rock-salt YS in Fm-3m; DFT (r2SCAN); mean atomic volume: 21.1 Å3/atom [experimental value: volume 20.65 Å³/atom (diffraction)]
Sc2VMoC4 in R-3m, rhombohedral; DFT (r2SCAN); bulk modulus B: 246 GPa
RbScS2 in P63/mmc; r2SCAN+rVV10; frequency of the highest optical mode at q = 0 neglecting LO–TO splitting: 374 cm⁻¹; frequency ω of the phonon with the highest infrared intensity: 218 cm⁻¹; relative contribution of the strongest band to the total infrared intensity: 85 %; I_IR of the most intense line: 1711 km/mol per formula unit; volume-normalised total infrared band strength: 21.04 km/mol per Å³
NaTl-type LiZn in Fd-3m, spin-orbit: if heavy; linear response in r2SCAN; electron-phonon mass enhancement parameter λ: 0.44
RbWSbO6 in P4122, tetragonal; DFT (r2SCAN); mean atomic volume: 15.0 Å3/atom
BaCaMgWN4 in P21/c, monoclinic, temperature: 300, mass of: Ca, mass: 138.9; Boltzmann equation in PET-OMat, on a structure that the potential relaxed and DFT didn't, with Ca's mass set to 138.9; average lattice thermal conductivity at 300 K from the Boltzmann transport equation (machine-learned potential, mass of one element changed): 1.42 W/(m·K); κ_L along the highest-κ_L direction with one element's mass modified (BTE, MLIP, 300 K): 1.67 W/(m·K); smallest eigenvalue of κ_lat (MLIP, phonon BTE, T = 300 K, one element's mass altered): 1.14 W/(m·K); κ_L,max/κ_L,min at 300 K with the mass of one element altered (MLIP, BTE): 1.47; directionally averaged lattice thermal conductivity of the isotopically pure crystal at 300 K from the Boltzmann transport equation using a machine-learned interatomic potential, with a modified mass for one element: 1.43 W/(m·K); phonon ⟨Γ/ω⟩ at 300 K (MLIP, BTE, modified mass for one element): 3.00 %
Ti2AlC in P4/nmm, tetragonal; phonons alone in r2SCAN, at 300 K; r2SCAN electron mean free path at 300 K, including any spin-orbit correction: 6.2 nm; intrinsic (phonon-limited) resistivity ρ_e-ph at T = 300 K (r²SCAN plus SOC correction, if any): 29.61 μΩ cm
CdTi2O5 in Cmcm, orthorhombic; DFT (r2SCAN); volumetric mass density: 5.17 g/cm3; ΔE vs. competing phases: 14 meV/atom; atomization energy per atom: 5.91 eV/atom
titanium(IV) oxide(1 1 0) surface in Pbcn, orthorhombic; DFT (r2SCAN); γ_surf: 0.91 J m⁻² [experimental value: TiO2 (rutile, P42/mnm): mean surface energy 2.2 J/m² (anhydrous surface)]
Ti4Si2N7 in R-3m, rhombohedral; DFT (r2SCAN); mean atomic volume: 10.0 Å3/atom
Nb3V3O8 in P21/m, monoclinic, double counting: following, bands: r2scan, kelvin: 600, wavelength: 633; r2SCAN+DMFT at 600 K with no U on the anions; E_g from paramagnetic DMFT optics: 1.2 eV; DMFT reflectance at 633 nm: 34 %; optical absorption coefficient α at λ = 633 nm (DMFT): 22.3 per μm; photon energy at which an insulator's DMFT absorption coefficient reaches 5 μm⁻¹: 1.4 eV; DMFT solar absorptance of an insulating film 200 nm thick: 69 %
Sr4Bi2Te in I-42d; DFT (r2SCAN); formation energy: -1.40 eV/atom
Hg2SnP2Se in I-4m2, tetragonal, temperature: 300; Boltzmann equation in PET-MAD, on a structure that the potential relaxed and DFT didn't; coherence (tunnelling) conductivity normalised to total κ_L at 300 K (BTE, MLIP force constants): 2.63 %; 4ph share of the total scattering rate of heat-carrying phonons at 300 K (phonon BTE with an ML potential): 34.6 %; thermal-conductivity-weighted median phonon mean free path at 300 K from the BTE with a machine-learning interatomic potential: 27.1 nm; κ_L along a at 300 K (MLIP, BTE): 2.79 W/(m·K); κ_lat along the b axis at 300 K from the phonon Boltzmann equation with a machine-learned potential: 2.79 W/(m·K); κ_L,c(300 K) from MLIP + phonon BTE: 1.32 W/(m·K)
Pb4Hf3TiO12 in Cm; DFT (r2SCAN); net magnetization: 0.00 μB/atom
platinous iodide in Cmce, orthorhombic; HSEsol; mean atomic volume: 34.8 Å3/atom
BaPr3Cu4 in P-6m2; r2SCAN+rVV10 (remark: 4f moments left out); highest magnetic moment on any atom: 0.04 Bohr magnetons; saturation magnetisation μ_0M_s: 0.02 T; abs((N_↑ − N_↓)/(N_↑ + N_↓)) at E_F: 9 %
Zn2BeO3 in Imm2, orthorhombic; DFT (r2SCAN); bulk modulus B: 168 GPa
TiNiH3 in Cmcm; r2SCAN, from the Fermi surface; average plasma frequency ω_p: 3.57 eV
lithium auride in P4/mmm, tetragonal; DFT-PBEsol; formation energy: -0.50 eV/atom
CsSb3O8 in P-3m1; hybrid DFT (HSE06); computed min. direct gap: 3.69 eV; computed band gap including spin-orbit coupling: 3.52 eV
LaDyTi2O5S2 in C2/m, monoclinic; r2SCAN, of the electrons alone, at long wavelengths; n_max − n_min: 0.019; refr. index: 2.490
Y2TaIr2PtSb3 in I-4m2, (100) surface; DFT (r2SCAN); γ_surf: 1.48 J m⁻²
BiTa7O19 in P-6c2, hexagonal; r2SCANh, of the electrons alone, at long wavelengths; n_max − n_min: 0.053; refr. index: 2.268
MgSi2B2 in P-3m1; r2SCAN+rVV10; formation energy: -0.02 eV/atom
Ra2Ge in Pnma; DFT (r2SCAN); formation energy: -0.47 eV/atom
TaOI3 in P21/m; r2SCAN+rVV10; formation energy: -1.22 eV/atom
ZrSn2O6 in Cmmm, orthorhombic, temperature: 300; hybrid DFT (HSE06); HSE06 lattice thermal conductivity κ_lat in the c direction at 300 K from the phonon Boltzmann equation: 39.10 W/(m·K)
CdMn7In16O32 in Cm, monoclinic; r2SCAN+U; volumetric mass density: 6.34 g/cm3; ΔE vs. competing phases: 12 meV/atom
CaNiIn2 in Cmcm, orthorhombic; DFT (r2SCAN); mean atomic volume: 21.3 Å3/atom
Al2RhTa3O6F12 in P-3; r2SCAN+rVV10; mean atomic volume: 12.2 Å3/atom
LiLa2O2(AsO4) in P-1; DFT (r2SCAN); volumetric mass density: 5.42 g/cm3; ΔE vs. competing phases: 0 meV/atom; atomization energy per atom: 5.79 eV/atom
NaLiB2C2 in P-6m2, hexagonal; DFT (r2SCAN); formation energy: -0.28 eV/atom